DFT results

compound  space group  system  method  remark  result  measured
NSSc2  R3m  -  r²SCAN+SOC  -  density of electronic states g(E) within roughly 0.2 eV on either side of the Fermi level 0.452 states/eV per atom; Fermi velocity averaged over the Fermi surface 3.448 10⁵ m/s  -
HfSiW  P4/nmm  -  rev-vdW-DF2  -  calculated energy band gap 0.00 eV  -
TaZnGe2  P4/nmm  -  DFT-HSE06  doubtful: the cell is unstable against strain in DFT  elastic stiffness constant C11 231.7 GPa; elastic stiffness constant C12 109.6 GPa; elastic stiffness constant C13 91.29 GPa; elastic stiffness constant C33 136.0 GPa; elastic stiffness constant C44 -43.55 GPa  -
F6LiRbZn  P312  uniaxial strain ε = -1.5% along [0001]  DFT-PBEsol  -  E(ε) − E(0) 0.317 meV/atom; σ_uniaxial (tensile > 0) -0.403 GPa  -
rocksalt hafnium carbide  -  uniaxial strain ε = +1% along [110]  revTPSS  -  V/N 12.4 Å3/atom  -
2H-tungsten disulfide  P6_3/mmc  external pressure of 4 GPa  GFN1-xTB (tight binding)  -  calculated smallest valence-to-conduction band gap at the same k-point 2.118 eV  WS2 (P63/mmc) at ambient pressure: smallest direct gap 1.97 eV (spectroscopic ellipsometry)
HfSe6Sn2  C2/m  -  OFR2  -  calculated energy band gap 0.21 eV  -
F4In2Sn  I4/mmm  in the In2PbF4 lattice  MS0  -  calculated smallest valence-to-conduction band gap at the same k-point 2.324 eV  -
double perovskite strontium aluminum tantalate  Fm-3m  -  OFR2  -  calculated smallest valence-to-conduction band gap at the same k-point 3.686 eV  -
Ca8CdPd3  P422  -  MACE-MPA-0 (machine-learned potential)  without LO-TO splitting  highest optical phonon frequency at Γ 184 cm^-1  -
TaNb3BiN3  Cm  -  PET-OMAD-S (machine-learned potential)  -  formation energy from the elements -0.63 eV atom⁻¹  -
Ba2O7Sb2  C2/m  -  DFT-HSE06  -  calculated smallest valence-to-conduction band gap at the same k-point 4.376 eV  -